DFT results

Q: What does r2SCAN meta-GGA give for In₂GaAlNP₃ (space group Cm)?
A: The cell volume per atom is 20 Å^3/atom.

Task: estimate the PET-OMAD-S (machine-learned potential) result for Cd₄SeTe₂S (space group Pm).
Answer: cell volume per atom 30 Å^3/atom

Task: estimate the r2SCAN meta-GGA result for Zr₂N₂Se (space group P6₃/mmc).
Answer: cell volume per atom 15 Å^3/atom

Q: What does MACE-MPA-0 (machine-learned potential) give for La₂CrNiO₆ (space group R3̄)?
A: The cell volume per atom is 12 Å^3/atom.

Task: estimate the DFT (PBEsol) result for Ca₂MgCoS₄ (space group Pmm2).
Answer: cell volume per atom 19 Å^3/atom

Task: estimate the DFT (PBEsol) result for InAl₄P₃Sb₂ (space group R3m).
Answer: cell volume per atom 25 Å^3/atom

Q: What does r2SCAN meta-GGA give for Hf₃Ru₂Pd (space group P4/mmm)?
A: The cell volume per atom is 17 Å^3/atom.

Task: estimate the MACE-MPA-0 (machine-learned potential) result for Ti₃Ru₄Al (space group Pmmm).
Answer: cell volume per atom 14 Å^3/atom

Q: What does AM05 give for Mo6CuPt (space group Pm-3)?
A: The cell volume per atom is 15 Å^3/atom.

Task: estimate the MACE-MPA-0 (machine-learned potential) result for Ba₄SrMg₃Si₄ (space group Pm).
Answer: cell volume per atom 30 Å^3/atom

Q: What does r2SCAN+rVV10 give for IrRhNi2 (space group I-4m2)?
A: The cell volume per atom is 12 Å^3/atom.

Task: estimate the DFT (PBEsol) result for KCuS (space group Pnma).
Answer: cell volume per atom 29 Å^3/atom

Q: What does r2SCAN meta-GGA give for WSi2 (space group Cmcm)?
A: The cell volume per atom is 14 Å^3/atom.
When WSi2 (I4/mmm) is measured, the volume is 13.48 Å³/atom (diffraction).

Q: What does BEEF-vdW give for BaPbRhGe2 (space group Fmm2)?
A: The cell volume per atom is 25 Å^3/atom.

Q: What does DFT (PBEsol) give for Mn₃FePdNi₅ (space group Pmm2)?
A: The cell volume per atom is 12 Å^3/atom.

Q: What does DFT (PBEsol) give for Co₂IrNi₃GeSi₅ (space group Pmm2)?
A: The cell volume per atom is 12 Å^3/atom.

Q: What does r2SCAN+D3(BJ) give for Zr₃TiTe₁₂ (space group Cm)?
A: The cell volume per atom is 29 Å^3/atom.

Q: What does HSE06 hybrid DFT give for SrHgO2 (space group R-3m)?
A: The cell volume per atom is 21 Å^3/atom.
Measurements on SrHgO2 (P3221) find a volume of 20.14 Å³/atom (diffraction).

Task: estimate the r2SCAN meta-GGA result for HfTe₃Se (space group Ama2).
Answer: cell volume per atom 31 Å^3/atom

Task: estimate the DFT (PBEsol) result for Cs3NaAu2As2 (space group Pm).
Answer: cell volume per atom 33 Å^3/atom

Task: estimate the BEEF-vdW result for Zr₂RhCo (space group Cmcm).
Answer: cell volume per atom 18 Å^3/atom

Q: What does AM05 give for Cs₂VOF₅ (space group I4mm)?
A: The cell volume per atom is 21 Å^3/atom.

Q: What does r2SCAN meta-GGA give for Hf₂NbCN₂ (space group I4mm)?
A: The cell volume per atom is 12 Å^3/atom.

Task: estimate the r2SCAN meta-GGA result for Sc₈Te₇Se₅ (space group Pm).
Answer: cell volume per atom 25 Å^3/atom